Calculated properties

Q: What does HSE12 give for MgZrIrCo (F-43m) (+1.5% biaxial strain in the (110) plane)?
A: The average volume per atom is 15.6 A^3/atom.

Experimentally, PtFe3 (Cu3Au type, Pm-3m) has a saturation moment per atom of 2.24 μB (0 K, ordered state).
Task: estimate the LDA result for PtFe3 (R-3m).
Answer: magnetization M 2.06 μB per atom

Q: What does PBEsol give for Pd5Cd (P4/mmm)?
A: The frequency of the lowest Γ-point optical mode (negative values denote imaginary frequencies) is 71.90 cm-1.

Q: What does PBEsol give for ScAl3N4 (R3m) (+1.5% biaxial strain parallel to (0001), zero out-of-plane strain)?
A: The calculated minimum direct energy gap is 3.156 eV.

Experimentally, YRh (Pm-3m) has a volume of 19.77 Å³/atom (diffraction).
Task: estimate the r²SCAN result for CsCl-type YRh.
Answer: average volume per atom 20.0 A^3/atom

Task: estimate the PET-OMAD-S (machine-learned potential) result for VRh2Pt (P4/mmm).
Answer: frequency of the lowest Γ-point optical mode (negative values denote imaginary frequencies) 121.1 cm-1

Task: estimate the LDA result for CuAl4 (R-3m).
Answer: average volume per atom 14.7 A^3/atom

Task: estimate the PBEsol result for MgAuZn2Se4 (I-42m) (+2.4% biaxial strain in the (001) plane, other dimensions held).
Answer: density of states within about 0.2 eV of the Fermi energy 0.643 states/eV per atom, energy relative to the unstrained structure 9.650 meV per atom and direction-averaged in-plane stress σip (positive for tension) 2.526 GPa

Q: What does HSE06 give for WN (Cm)?
A: The density of states within about 0.2 eV of the Fermi energy is 0.092 states/eV per atom.

Task: estimate the PET-OMat-S+D3(BJ) (machine-learned potential) result for AlGeSe (R-3m).
Answer: E_f -0.46 eV/atom

Q: What does Hartree-Fock give for LiFeTi2O6 (R3) (remark: not the ground state; without LO-TO splitting)?
A: The maximum zone-center phonon frequency (no LO-TO splitting) is 815 cm-1.

Experiment gives HI (C2/c) at ambient pressure a volume of 28.91 Å³/atom (diffraction).
Task: estimate the LDA result for HI (Cmc2_1) (at 1 GPa).
Answer: average volume per atom 21.8 A^3/atom

Task: estimate the LDA result for NbW3Ti2C3 (P3m1) (on the lattice of NbW3Mo2C3).
Answer: density of states within about 0.2 eV of the Fermi energy 0.432 states/eV per atom

Task: estimate the r²SCAN+D3(BJ) result for Rb2Ag2ThO4 (C2/m).
Answer: relative permittivity εr (electronic contribution, averaged over directions) 4.068 and n∞ (orientational average) 2.017

Task: estimate the PBEsol result for Rb5KSOTe (P4mm).
Answer: calculated band-gap energy 0.88 eV

Task: estimate the PET-OMat-S (machine-learned potential) result for Y3RhAl3Ge2 (P-62m).
Answer: average volume per atom 19.9 A^3/atom

Task: estimate the HSE06 result for RuWCN (I4_1md).
Answer: average volume per atom 10.5 A^3/atom

Q: What does PBEsol give for La4In3Ga (R-3m)?
A: The frequency of the lowest Γ-point optical mode (negative values denote imaginary frequencies) is 52.37 cm-1.

Task: estimate the LAK result for InGaAsBi (P-4m2) (remark: doubtful: it includes the strain energy of another functional's geometry).
Answer: E_f -0.19 eV/atom

Q: What does OFR2 give for V2Nb2MoWP6 (R3)?
A: The average volume per atom is 14.5 A^3/atom.

Q: What does r²SCAN+D3(BJ) give for Pt4Te3SSe4 (Cm)?
A: The density is 9.401 g/cc, the ⟨dNN⟩ is 2.533 angstrom, the unit cell dimension a is 10.55 angstrom, the cell length b is 7.641 angstrom, the unit-cell parameter c is 8.412 angstrom and the lattice angle β of the conventional cell is 128.1 degrees.

Task: estimate the PBEsol+DMFT result for VSnS3Se (P3m1).
Answer: largest paramagnetic-state d-shell local moment at long times 1.014 Bohr magnetons, highest instantaneous on-site magnetic moment of the d electrons 1.984 Bohr magnetons and quasiparticle mass renormalisation 1.958

Q: What does PBEsol+SOC give for tetragonal scheelite BiVO4 (I41/a)?
A: The calculated minimum direct energy gap is 2.067 eV.

Q: What does mBEEF give for Sc3AlN4 (I4/mmm) (+1% biaxial strain parallel to (001), zero out-of-plane strain)?
A: The calculated band-gap energy is 0.96 eV.

Task: estimate the MACE-MPA-0 (machine-learned potential) result for CdLa2SiO6 (R-3).
Answer: E_f -2.89 eV/atom

Task: estimate the PBEsol result for Sc2ZrPdPt2 (C2/c).
Answer: average volume per atom 18.3 A^3/atom

Q: What does PBEsol give for wurtz-stannite MgCu2SiS4 ((010) biaxial strain, ε = -2.4%) (remark: without LO-TO splitting)?
A: The maximum zone-center phonon frequency (no LO-TO splitting) is 525 cm-1.

Task: estimate the HSE06 result for BaPb3Se4 (Cmmm).
Answer: calculated band-gap energy 1.31 eV

Q: What does SG4 give for LiSr2AuO4 (P4/mmm)?
A: The average electron effective mass is 1.04 m_e.

Q: What does r²SCAN-L give for TiAuAl (I4mm)?
A: The density of states within about 0.2 eV of the Fermi energy is 0.514 states/eV per atom and the mean Fermi speed is 4.148 10⁵ m/s.

Q: What does r²SCAN+rVV10 give for Zr2Ti2Se7S (Cm)?
A: The E_f is -1.46 eV/atom.

Q: What does LDA give for Sn7Ge3Pb2 (P3m1)?
A: The E_f is 0.10 eV/atom.